| formula | space group | system | observed | functional | result |
|---|---|---|---|---|---|
| CuSnBi | F4̄3m, #216 | - | - | PBEsol+D3(BJ) | E_f 0.1 eV atom⁻¹ |
| MgMoN₂ | P6₃/mmc, #194 | uniaxial [0001] strain of +2% | - | AM05 | strain energy per atom 5.736 meV per atom; σ (uniaxial, tension positive) 9.951 GPa |
| Al₂Si₂O₇ | C2/m, #12 | - | - | TM | mean atomic volume 10 Å³/atom |
| α′-gallium sesquisulfide | Cc, #9 | - | volume = 21.34 Å³/atom (294 K, diffraction) | r²SCAN | mean atomic volume 22 Å³/atom |
| TiRh₂Cu | P4/mmm, #123 | - | - | PBEsol | mean atomic volume 13 Å³/atom |
| CdSnZn₂Te₄ | I4̄, #82 | - | - | PET-OMat-S (machine-learned potential) | min. optical phonon freq. at Γ (imag. as negative) 44.45 1/cm |
| InGa₄Al₂P₇ | R3m, #160 | - | - | PBEsol | calculated Eg (direct) 1.292 eV |
| BaCo2Sb2 | I4/mmm | - | - | r²SCAN | bulk elastic modulus 54 GPa |